Simulation summary

Q: What does PBEsol give for Al₂PdFe in #123 (remark: without LO-TO splitting)?
A: The highest-frequency Γ mode without LO–TO splitting is 427 cm⁻¹.

Q: What does GFN1-xTB (tight binding) give for In₅NP₃As in #44 (-1% uniaxial strain parallel to [100]) (remark: without LO-TO splitting)?
A: The highest-frequency Γ mode without LO–TO splitting is 389 cm⁻¹.

Q: What does r2SCAN give for Cu₂LuLaO₂Se₂ in #99 (constrained to the LaLuCu₂O₂Te₂ lattice) (remark: without LO-TO splitting)?
A: The highest-frequency Γ mode without LO–TO splitting is 449 cm⁻¹.

Q: What does PBEsol give for MgZrSiO5 in Cc (remark: without LO-TO splitting)?
A: The highest-frequency Γ mode without LO–TO splitting is 963 cm⁻¹.

Q: What does PET-OMAD-S (machine-learned potential) give for CaGe in #63 (constrained to the CaSn lattice) (remark: without LO-TO splitting)?
A: The highest-frequency Γ mode without LO–TO splitting is 160 cm⁻¹.

Task: estimate the HISS result for dimanganese nitride in #194 (at a pressure of 2 GPa) (remark: without LO-TO splitting).
Answer: highest-frequency Γ mode without LO–TO splitting 667 cm⁻¹

Q: What does HISS give for Z-phase CrTaN (-0.5% equibiaxial strain in (100)) (remark: without LO-TO splitting)?
A: The highest-frequency Γ mode without LO–TO splitting is 640 cm⁻¹.

Q: What does HSE06 give for B1 indium nitride (remark: without LO-TO splitting)?
A: The highest-frequency Γ mode without LO–TO splitting is 280 cm⁻¹.
When InN (F-43m) is measured, the highest zone-centre phonon is 457 cm⁻¹ (film, Raman scattering).

Q: What does PBEsol give for SrMnGe in P4/nmm (+1% uniaxial strain along [001]) (remark: without LO-TO splitting)?
A: The highest-frequency Γ mode without LO–TO splitting is 281 cm⁻¹.

Task: estimate the SOGGA result for NiPd₂RuGe₂ in #115 (remark: without LO-TO splitting).
Answer: highest-frequency Γ mode without LO–TO splitting 292 cm⁻¹

Task: estimate the PBEsol result for Cd₄MgTe₅ in #160 ([11̄00] axis strained by +2.25%, remaining dimensions unchanged) (remark: without LO-TO splitting).
Answer: highest-frequency Γ mode without LO–TO splitting 254 cm⁻¹

Q: What does PET-MAD-S 1.6 (machine-learned potential) give for WTa₂B₂ in #127 (remark: without LO-TO splitting)?
A: The highest-frequency Γ mode without LO–TO splitting is 589 cm⁻¹.